First-principles data

rhombohedral Y4GeS3 (space group R-3m) by linear response in PBEsol → electron-phonon coupling constant λ 0.33
cubic Nb7Ru intermetallic (space group Im-3m) by linear response in PBEsol → electron-phonon coupling constant λ 0.60
cubic LiSc2Al intermetallic (space group Fm-3m) by linear response in r2SCAN → electron-phonon coupling constant λ 0.15
tetragonal Y2IrIn8 intermetallic (space group P4/mmm) by linear response in PBEsol → electron-phonon coupling constant λ 0.36
cubic Li3Zn intermetallic (space group Fm-3m) by linear response in PBEsol → electron-phonon coupling constant λ 0.76
tetragonal potassium gallium germanide (KGa2Ge2) (space group I4/mmm) by linear response in PBEsol → electron-phonon coupling constant λ 0.45
antiperovskite SnLa3C by linear response in r2SCAN → electron-phonon coupling constant λ 0.79
orthorhombic HfTaTc intermetallic (space group Cmcm) by linear response in PBEsol → electron-phonon coupling constant λ 0.47
CrB-type YGe by linear response in PBEsol → electron-phonon coupling constant λ 0.27
InPb3 (space group Pm-3m) by linear response in PBEsol → electron-phonon coupling constant λ 1.20
PdPtSi (space group I-4m2) by linear response in PBEsol → electron-phonon coupling constant λ 0.23
YScTeSe (space group R3m) by linear response in PBEsol → electron-phonon coupling constant λ 0.37
Sr2Hg (space group I4/mmm) by linear response in PBEsol → electron-phonon coupling constant λ 0.26
La3PdPt2Sn3 (space group P-62m) by linear response in PBEsol → electron-phonon coupling constant λ 0.24
cubic La3Th intermetallic (space group Pm-3m) by linear response in PBEsol → electron-phonon coupling constant λ 2.23
TaBeB (space group P-6m2) by linear response in PBEsol → electron-phonon coupling constant λ 0.05
Ti2NbH2 (space group I4/mmm) by linear response in PBEsol → electron-phonon coupling constant λ 0.88
hexagonal BaPd intermetallic (space group P63/mmc) by linear response in PBEsol → electron-phonon coupling constant λ 0.12
orthorhombic YbBi2 intermetallic (space group Cmcm) by linear response in PBEsol → electron-phonon coupling constant λ 0.31 [experiment: electron–phonon coupling constant 0.5 (by McMillan's formula, from Tc and Debye temperature)]
tetragonal strontium platinum hydride (SrPtH3) (space group I4/mcm) by linear response in PBEsol → electron-phonon coupling constant λ 0.45
tetragonal NbBi4 intermetallic (space group P4/mcc) by linear response in PBEsol → electron-phonon coupling constant λ 0.56
tetragonal nickel platinum silicide (Ni2PtSi) (space group I4/mcm) by linear response in PBEsol → electron-phonon coupling constant λ 0.08
rhombohedral Ba3Pd2 intermetallic (space group R-3m) by linear response in PBEsol → electron-phonon coupling constant λ 0.14
rhombohedral Mg3Pt2Be3 intermetallic (space group R-3m) by linear response in PBEsol → electron-phonon coupling constant λ 0.81
tetragonal strontium ruthenium antimonide (SrRu2Sb2) (space group I4/mmm) by linear response in PBEsol → electron-phonon coupling constant λ 0.21
BaPdTlBi (space group Cmcm) by linear response in PBEsol → electron-phonon coupling constant λ 0.79
cubic LaLuCd2 intermetallic (space group Fm-3m) by linear response in PBEsol → electron-phonon coupling constant λ 0.70
tetragonal YAgBi2 intermetallic (space group P4/nmm) by linear response in PBEsol → electron-phonon coupling constant λ 0.33
EuGe2-type BaSi2 by linear response in PBEsol → electron-phonon coupling constant λ 0.40
tetragonal Ra3Mg2Hg intermetallic (space group P4/mmm) by linear response in PBEsol → electron-phonon coupling constant λ 0.37
cubic LuTl3 intermetallic (space group Pm-3m) by linear response in PBEsol → electron-phonon coupling constant λ 0.63
hexagonal WTaSe2S2 (space group P-6m2) by linear response in PBEsol → electron-phonon coupling constant λ 0.94